| Formula | Space group | System | Functional | Remark | Result | expt. |
|---|---|---|---|---|---|---|
| PtAu2Cu9 | P-3m1 | - | MACE-MPA-0 (machine-learned potential) | - | bulk modulus K 143 GPa | - |
| BaMg2Cu | No. 160 | - | SCAN | doubtful: it includes the strain energy of another functional's geometry | formation energy from the elements -0.02 eV per atom | - |
| CsK2TlCl4 | No. 10 | (001) biaxial strain, ε = +2.4% | r2SCAN+SOC | - | calculated direct band gap 4.308 eV | - |
| Hf4InGaN2 | No. 187 | - | HSE06 | - | frequency of the lowest Γ-point optical mode (negative values denote imaginary frequencies) 55.97 cm⁻¹ | - |
| NaIrS2 | No. 166 | - | r²SCAN | - | CBM effective mass 0.32 m0 | - |
| CaLaRh2 | No. 225 | - | WC | - | formation energy from the elements -0.48 eV per atom | - |
| ZnSiO3 | C2/m | - | LDA | doubtful | orientationally averaged effective hole mass (harmonic average) 2.005 m0 | - |
| BaAu2Te2 | No. 139 | - | r²SCAN | - | calculated band-gap energy 0.43 eV | - |
| In2AlN3 | P3m1 | - | HSE06 | - | calculated band-gap energy 1.37 eV | - |
| Pb3Sn2S3Se2 | No. 160 | - | MS0 | doubtful: the gap is so narrow that the bands may be crossed or inverted | calculated direct band gap 0.139 eV | - |
| GaAl2P2Sb | I-4m2 | at 1 GPa | r²SCAN | without LO-TO splitting | ω_max(Γ) 428 cm⁻¹ | - |
| V3Zn6Al2Ga | No. 12 | P = 4 GPa | HISS | - | electronic density of states near the Fermi level (within about 0.4 eV) 0.204 states/eV per atom | - |
| Zr2TiS5Se | No. 8 | - | vdW-DF-cx | doubtful: it includes the strain energy of another functional's geometry | formation energy from the elements -1.67 eV per atom | - |
| KCuCl2 | No. 166 | - | r²SCAN | without LO-TO splitting | ω_max(Γ) 410 cm⁻¹ | - |
| herzenbergite (tin monosulfide) | - | +1% axial strain in the [001] direction | PBEsol | doubtful: it relaxed to a cell whose proportions differ from the given one's by over 8% | frequency of the lowest Γ-point optical mode (negative values denote imaginary frequencies) 38.39 cm⁻¹; mean phonon thermal conductivity κph at a temperature of 300 K 2.021 W/mK; lattice thermal conductivity (κxx + κyy + κzz)/3 at 300 K with one isotope per element 2.057 W/mK | unstrained SnS (Pnma): thermal conductivity 2.42 W/(m K) (single crystal, 300 K, light flash and DSC) |
| NaCl-type tin selenide | - | -3% axial strain in the [111] direction | optPBE-vdW | without LO-TO splitting | ω_max(Γ) 30 cm⁻¹ | - |
| Ti10CdIn | C2/m | -1% uniaxial strain along [100] | PBEsol | without LO-TO splitting | ω_max(Γ) 259 cm⁻¹ | - |
| 3R-WS2 | R3m | +1.2% uniaxial strain along [1-100] | DD-RSH-CAM | - | calculated band-gap energy 1.59 eV | unstrained WS2 (3R, R3m): optical gap 2.07 eV |
| Na2Al2S3Te | C2 | - | MACE-MPA-0 (machine-learned potential) | - | GH 11.73 GPa; Young's modulus (Voigt–Reuss–Hill average) 31.25 GPa; Poisson's ratio (Hill) 0.331; longitudinal wave speed cL in a polycrystal 4.198 km/s; vt (polycrystal) 2.108 km/s; elastic-constant Debye temperature TD 239.3 K | - |
| NbAuAl | No. 187 | - | HSE06 | - | frequency of the lowest Γ-point optical mode (negative values denote imaginary frequencies) 85.81 cm⁻¹ | - |
| Mg7Se2Te5 | No. 160 | [11-20]–[0001] shear strain: +1.8% | HSE06 | - | calculated direct band gap 2.692 eV; energy difference ΔE with respect to the unstrained lattice 0.392 meV atom⁻¹; shear stress τ 0.222 GPa | - |
| SnGeSi | No. 156 | (0001) biaxial strain, ε = -1% | PBEsol | without LO-TO splitting | ω_max(Γ) 450 cm⁻¹ | - |
| CdPb2HgSTe3 | No. 6 | - | r²SCAN | - | CBM effective mass 0.44 m0 | - |
| La3LuS4 | No. 65 | - | r²SCAN | - | electronic density of states near the Fermi level (within about 0.2 eV) 0.487 states/eV per atom | - |
| epsilon-indium sulfide | - | (11-20) biaxial strain, ε = -3% | r²SCAN | - | cell volume per atom 21.6 A^3/atom | unstrained In2S3 (R-3c): volume 21.83 Å³/atom (diffraction) |
| AlB3P3As | No. 6 | - | r²SCAN | - | a-axis length 5.676 Å; lattice parameter b 3.382 Å; c lattice constant 5.956 Å; D_calc 3.300 g/cm³; average nearest-neighbor distance ⟨dNN⟩ 2.037 Å; angle β between the conventional lattice vectors a and c 90.31 deg | - |
| Cd2Hg3S2Te3 | R3m | - | r²SCAN | without LO-TO splitting | ω_max(Γ) 280 cm⁻¹ | - |
| H3SBr | No. 160 | - | PBEsol+D3(BJ) | doubtful: it relaxed to a cell whose proportions differ from the given one's by over 8% | cell volume per atom 13.8 A^3/atom | - |
| YFeB | No. 129 | - | HSE06 | doubtful: the cell isn't fully relaxed | cell volume per atom 16.0 A^3/atom | - |
| TiSnS4 | No. 17 | - | PBEsol | - | frequency of the lowest Γ-point optical mode (negative values denote imaginary frequencies) 43.05 cm⁻¹; mean electronic dielectric constant ε∞ 7.145; directionally averaged long-wavelength refractive index 2.673 | - |
| Tl2SbBi | No. 122 | - | mBEEF | - | electronic density of states near the Fermi level (within about 0.2 eV) 0.165 states/eV per atom | - |
| HfZrBr5Cl | No. 8 | - | HSE06+D3(BJ) | - | calculated band-gap energy 0.85 eV | - |